Calculated properties

Within PBEsol, Cd3Se3O10 (P21) (-3% biaxial strain in the (010) plane) is found to have an a-axis lattice constant of 8.140 angstrom, a b-axis lattice constant of 5.501 angstrom, a cell parameter along the c axis of 10.42 angstrom, a crystal density of 5.517 g cm⁻³, an average nearest-neighbor distance of 1.797 angstrom and a minimum distance from O to its nearest neighbors of 1.654 angstrom. Measurements on Cd3Se3O10 (P21) find a = 8.303, b = 5.338, c = 10.848 Å (diffraction, on the paper's own axes).
tetragonal Zn2SSe (P-4m2) (+1% biaxial strain in the (001) plane) was studied in PBE, where its cell volume per atom equals 22.0 Å3/atom.
Within optB88-vdW, monoclinic TiGa2O5 (C2/c) (+1.6% uniaxial strain along [010]) is found to have an orientationally averaged effective hole mass (harmonic average) of 1.066 m_0, a strain energy per atom of 1.758 meV per atom and a σ (uniaxial, tension positive) of 3.343 GPa.
hexagonal ReSeTe (P-6m2) was studied in LDA (remark: doubtful: it includes the strain energy of another functional's geometry), where its E_f equals 0.07 eV per atom.
K2NiF4 (I4/mmm) (-1.2% biaxial strain in the (001) plane) was studied in PET-OMat-S (machine-learned potential), where its cell volume per atom equals 15.4 Å3/atom. As measured, unstrained K2NiF4 (I4/mmm) has a volume of 14.99 Å³/atom (diffraction).
rutile SnO2 (P42/mnm) (at 6 GPa) was studied in SevenNet-0 (machine-learned potential), where its cell volume per atom equals 12.2 Å3/atom. In the lab, SnO2 (P42/mnm) at ambient pressure shows a volume of 11.92 Å³/atom (diffraction).
Within LDA, MoAs (I41md) is found to have a density of states N(E) averaged over approximately E_F ± 0.2 eV of 0.692 states/eV per atom and a ⟨v_F⟩ of 3.524 10⁵ m/s.
Within PET-OMat-S (machine-learned potential), orthorhombic Hf2Si2Ge3C (Fmm2) is found to have a G_Hill of 26.58 GPa and a Young's modulus E in the Hill approximation of 72.11 GPa.